{"formula": "hcp Cu", "sg": "P63/mmc", "case": "(0001) surface, 6.3 Å film", "xc": "DFT-PBE", "work function [eV]": 4.71, "experiment": "Cu (Fm-3m): work function = 4.7 eV (approximate value, photoelectric)"}
{"formula": "RhPd", "case": "(110)-oriented slab, roughly 8 Å in thickness, a {100} face of the cubic parent, outermost palladium substituted with silver", "xc": "DFT-PBE", "work function [eV]": 4.92}
{"formula": "B2NAs", "sg": "C2/m, #12", "case": "(0 1 0) facet, t_film = 3.9 Å", "xc": "r2SCAN+rVV10", "work function [eV]": 4.96}
{"formula": "NbSe2", "case": "neutral vacant niobium site in a sheet, simulation box of 36 atoms", "xc": "DFT (LDA)", "work function [eV]": 5.73}
{"formula": "RhPt", "sg": "P4/mmm", "case": "(101) surface, 6.8 Å film", "xc": "r2SCAN+SOC", "work function [eV]": 5.41}
{"formula": "bcc W", "case": "(1 1 1) facet, t_film = 14.6 Å", "xc": "DFT-PBE", "work function [eV]": 4.14, "experiment": "work function = 4.6 eV ((111) face, clean substrate before CO adsorption)"}
{"formula": "WMoGeSi3", "sg": "P4mm, #99", "case": "(1 1 0) facet, t_film = 9.1 Å", "xc": "DFT-PBE", "work function [eV]": 4.42}
{"formula": "LiSc", "sg": "P4/nmm, #129", "case": "(1 0 0) facet, t_film = 9.6 Å", "xc": "DFT-PBEsol", "work function [eV]": 3.15}
{"formula": "η2-AlCu", "sg": "C2/m, #12", "case": "(1 0 0) facet, t_film = 4.0 Å", "xc": "DFT-PBE", "work function [eV]": 4.35}
{"formula": "CaBi2", "case": "(001)-oriented slab, approx. thickness 9 Å, La instead of the outermost Ca", "xc": "DFT (LDA)", "work function [eV]": 3.81}
{"formula": "HfTaSi", "sg": "Fmmm, #69", "case": "(1 1 0) facet, t_film = 8.9 Å", "xc": "DFT-PBE", "work function [eV]": 3.80}
{"formula": "TiS2", "sg": "P-3m1, #164", "case": "free-standing 2D crystal, 1 monolayer", "xc": "vdW-DF2", "work function [eV]": 5.91}
{"formula": "Pb2SnSeTe2", "sg": "P-3m1, #164", "case": "(10-10) facet, t_film = 3.9 Å", "xc": "DFT (LDA)", "work function [eV]": 4.41}
{"formula": "Pd4Co2Si3", "sg": "Amm2", "case": "(010) surface, 5.2 Å film", "xc": "DFT-PBE", "work function [eV]": 4.58}
{"formula": "WCrSi4", "sg": "Cmmm, #65", "case": "(1 0 0) facet, t_film = 9.0 Å", "xc": "DFT-PBE", "remark": "doubtful", "work function [eV]": 4.32}
{"formula": "KFe2As2", "sg": "I4/mmm, #139", "case": "(1 0 1) facet, t_film = 3.6 Å", "xc": "DFT-PBE", "work function [eV]": 4.26}
{"formula": "TaMnSi4", "sg": "C2/m", "case": "(100) surface, 11.7 Å film", "xc": "DFT-PBEsol", "work function [eV]": 4.79}
{"formula": "fluorite-type Al2Cu", "case": "(1 1 0) facet, t_film = 8.1 Å", "xc": "PBE+D4", "work function [eV]": 4.67}
{"formula": "Ru3Cu", "sg": "P-6m2", "case": "(11-20) surface, 8.1 Å film", "xc": "DFT-PBEsol", "work function [eV]": 4.45}
{"formula": "Be2GaTi3", "sg": "P-3m1, #164", "case": "(10-10) facet, t_film = 11.0 Å", "xc": "DFT-PBE", "work function [eV]": 3.53}
{"formula": "NiFe", "sg": "P4/mmm, #123", "case": "(1 1 0) facet, t_film = 6.9 Å", "xc": "DFT-PBE", "work function [eV]": 4.22}
{"formula": "InAl2P3", "sg": "P3m1", "case": "sheet, 2 layers", "xc": "DFT (LDA)", "remark": "doubtful", "work function [eV]": 5.70}
{"formula": "RuNiSi2", "sg": "P21", "case": "(001) surface, 9.1 Å film", "xc": "DFT (LDA)", "work function [eV]": 4.68}
{"formula": "PdPb2", "sg": "I4/mcm", "case": "(101) surface, 9.1 Å film", "xc": "DFT-PBEsol", "work function [eV]": 4.01}
{"formula": "Cd", "sg": "I4/mmm, #139", "case": "(1 0 1) facet, t_film = 13.9 Å", "xc": "DFT-PBEsol", "work function [eV]": 4.31, "experiment": "Cd (P63/mmc): work function = 4.08 eV"}
{"formula": "CoCuAl", "sg": "I4mm, #107", "case": "(1 0 0) facet, t_film = 4.3 Å", "xc": "DFT-PBE", "work function [eV]": 4.21}
{"formula": "RuCoSi2", "sg": "P21, #4", "case": "(1 0 0) facet, t_film = 4.6 Å", "xc": "DFT-PBE", "work function [eV]": 4.59}
{"formula": "MnFeTe2", "sg": "P-4m2", "case": "sheet, 4 layers", "xc": "rev-vdW-DF2", "work function [eV]": 4.57}
{"formula": "AuAlGa", "sg": "F-43m", "case": "(110) surface, 8.5 Å film", "xc": "WC", "work function [eV]": 4.67}
{"formula": "ThNi", "case": "(100)-oriented slab, roughly 14 angstroms thick", "xc": "DFT-r2SCAN", "work function [eV]": 2.61}
{"formula": "WGeSi", "sg": "I4mm, #107", "case": "(1 0 0) facet, t_film = 4.9 Å", "xc": "DFT-PBE", "work function [eV]": 4.77}
{"formula": "B2 MgSc", "case": "(1 1 0) facet, t_film = 7.6 Å", "xc": "r2SCAN+rVV10", "work function [eV]": 3.99}